Calculated properties

WBa₂O₅ [Pnma]
functional: TPSSh
calculated maximum gap around the Fermi energy: 3.865 eV
calculated gap between the highest occupied and lowest unoccupied levels: 3.865 eV
lab value: band gap = 3.9 eV (powder, UV-vis diffuse reflectance)